DFT results

compound  symmetry  system  measured  functional  remark  result
Y4N3S  R-3m, #166  -  -  r2SCAN+rVV10  -  K0 146 GPa
CuPt2VO7  P-1  -  -  r2SCAN+U  -  formation enthalpy -1.19 eV/atom
Bi7Ga2O11  Aem2, #39  -  -  DFT-r2SCAN  -  magnetic moment per atom 0.00 μB/atom
BaOs4B4  P42/n, #86  gap: HSE06  -  r2SCAN, with independent particles  -  thickness giving an optical density (OD) of 3 at a wavelength of 193 nm 57 nm; optical constant n of the film at a wavelength of 193 nm 1.75; film k at 193 nm 1.87
ordered Cd0.5Zn0.5Te0.5S0.5  P3m1, #156  temperature: 300  -  DFT-HSE06  -  lattice thermal conductivity along the c axis at 300 K (BTE, HSE06) 9.69 W/(m·K)
CaGe2  I41/amd, #141  (1 1 4) facet  -  DFT-PBEsol  -  work function 3.73 eV
Ag3Sn  P63/mmc  -  -  r2SCAN+rVV10  -  a-axis plasma energy ħω_p 6.23 eV; ωp,b 6.23 eV; ħω_p,c 6.74 eV; ωp (maximum over directions) 6.74 eV
Y2Tc3Rh  P63/mmc, #194  spin-orbit: if heavy  -  anisotropic Eliashberg theory in r2SCAN  -  anisotropic Eliashberg Tc (r2SCAN, with any spin-orbit correction) 1.3 K
Ti2Nb3Ir4AuGe5  I-4m2  temperature: 300  -  Boltzmann equation in PET-MAD, on a structure that the potential relaxed and DFT didn't  -  relative coherence contribution to the lattice thermal conductivity at 300 K (BTE, machine-learned potential) 1.09 %; relative contribution of four-phonon processes to the scattering of heat-carrying modes at 300 K, from the Boltzmann transport equation with a machine-learned potential 3.4 %; cutoff MFP giving half of the total lattice thermal conductivity at 300 K by the BTE with a machine-learned force field 67.1 nm; 300 K lattice thermal conductivity (LTC) along a from the Peierls–Boltzmann equation using a machine-learned potential 15.79 W/(m·K); b-axis lattice thermal conductivity at 300 K (machine-learned interatomic potential, phonon BTE) 15.79 W/(m·K); c-axis lattice thermal conductivity at 300 K from the Boltzmann transport equation with a machine-learned potential 9.74 W/(m·K)
Na2MgCrO4  Pc  -  -  r2SCAN+U  -  largest local moment 1.54 μB; magnetization 0.22 T; energy change from FM to the most stable non-FM ordering 1 meV per magnetic atom
CuMg2O3  Immm, #71  -  -  r2SCAN+U  -  formation enthalpy -2.24 eV/atom
YScZrB6  P6mm, #183  spin-orbit: if heavy  -  linear response in r2SCAN  -  electron-phonon coupling strength 0.32
Mo2TcSi  P42/mmc  (102) surface  -  DFT-r2SCAN  -  work function 4.48 eV
K2Ba3Ta2W2O15  P-3m1, #164  temperature: 300  -  Boltzmann equation in r2SCAN  -  direction-averaged lattice contribution to the thermal conductivity at 300 K from Boltzmann transport theory at the r2SCAN level 2.36 W/(m·K); lowest directional κL at 300 K (r2SCAN) 0.99 W/(m·K); r2SCAN anisotropy ratio (max/min) of the lattice thermal conductivity κL at 300 K 3.1; r2SCAN average phonon linewidth-to-frequency ratio at 300 K 2.4 %; off-diagonal share of the lattice thermal conductivity at 300 K from r2SCAN Boltzmann transport 17.93 %
AgCdBeInTe4  I-4, #82  -  -  DFT-r2SCAN  -  calculated E_gap 0.82 eV
CaBeAlSiSb  P3m1, #156  -  -  DFT-r2SCAN  -  calculated E_gap 0.00 eV
La4SbO4Cl  Cmmm, #65  -  -  DFT-r2SCAN  -  formation enthalpy -3.24 eV/atom
ScAlCO  R-3m, #166  -  -  DFT-HSE06  -  magnetic moment per atom 0.00 μB/atom
KNbWO6  F-43m  temperature: 600  -  self-consistent phonons (a learned potential corrected by r2SCAN+U, on DFT's structure as the potential relaxed it when warm)  -  static ω_min in the supercell (SCPH, 600 K, r2SCAN+U-corrected MLIP) 31 cm⁻¹; static frequency of the softest cell-doubling phonon at 600 K (SCPH, r2SCAN+U-corrected potential) 35 cm⁻¹; static frequency of the lowest Γ-point optical phonon at 600 K (SCPH, r2SCAN+U-corrected potential) 51 cm⁻¹; static ω(Γ) of the lowest optical branch, if polar (SCPH, T = 600 K, ML potential corrected to r2SCAN+U) 51 cm⁻¹; anharmonicity measure σ at 600 K from SCPH with an r2SCAN+U-corrected potential 0.58; volume per atom at 600 K from SCPH with an r2SCAN+U-corrected potential 13.41 Å³ per atom
Chevrel-phase Mo3S4  -  -  -  r2SCAN+rVV10  -  current spin polarization P (majority minus minority) 0.00 %; rms electron velocity at the Fermi level 1.92 10⁵ m/s; lowest plasma frequency ωp along any direction 1.60 eV; ρλ product 37.6 10⁻¹⁶ Ω m²; (ρλ)_min (best transport axis) 35.9 10⁻¹⁶ Ω m²; ρ × λ (worst-case axis) 38.5 10⁻¹⁶ Ω m²
Ba3NiO4  R-3, #148  -  -  HSE06, on the structure from r2SCAN+U  -  high-frequency dielectric constant ε∞ 3.92
VO(SO4)  P21/c, #14  -  -  DFT-r2SCAN  -  K0 52 GPa
HfZrO4  P-4m2  -  -  DFT-r2SCAN  -  formation enthalpy -3.77 eV/atom
B20 MnSi  -  (1 0 0) facet  -  DFT-r2SCAN  -  surface energy per unit area 1.86 J/m2
TiPdPb  P-4, #81  (1 2 0) facet  -  DFT-r2SCAN  may be polar  surface energy per unit area 1.37 J/m2
Hf2SnO6  Pbcn, #60  -  -  DFT-r2SCAN  -  calculated E_gap 4.56 eV
CaHfS3  Pnma  carriers: holes  -  DFT-HSE06  -  mh* in the lightest direction (HSE06) 0.25 m₀; HSE06-calculated hole mass mh along the highest-mass direction 0.98 m₀; assured DOS mass md* for holes from HSE06 0.51 m₀; valence band complexity factor Nv*K* from HSE06 1.1; assured hole complexity factor calculated with the HSE06 hybrid functional 1.1; minimum vertical separation between the two highest valence bands near the VBM (HSE06) 0.08 eV
L-SbOF  -  -  -  DFT-r2SCAN  -  dimensionless Fröhlich parameter α (electrons) 3.56; large-polaron binding energy Ep (electrons) 183.8 meV; hole Fröhlich coupling constant α 3.91; high-frequency dielectric constant ε∞ used in the polaron model 3.70; zero-frequency permittivity ε(0) used in polaron modelling 20.4
TaMo3Tc4  Im-3m, #229  -  -  DFT-PBEsol  -  magnetic moment per atom 0.00 μB/atom
orthorhombic SnSe  Pnma, #62  -  bulk modulus = 31 GPa (isothermal)  DFT-r2SCAN  -  K0 25 GPa
wurtzite BeTe  -  -  BeTe (F-43m): cohesive energy = 661 kJ/mol (heats of formation); BeTe (zincblende, F-43m): density = 5.09 g/cm³ (calculated (X-ray) density)  r2SCAN+rVV10  -  D_calc 5.06 g cm⁻³; signed distance to the hull of all other phases (positive above) 7 meV/atom; atomisation energy per atom 3.65 eV/atom
CuAuAl2Te4  I-42m  temperature: 600, bands: hse06, carriers: electrons, doping: 19  -  strained cells' levels (r2SCAN, without spin-orbit coupling)  -  deformation potential Ξ of the conduction band 6.0 eV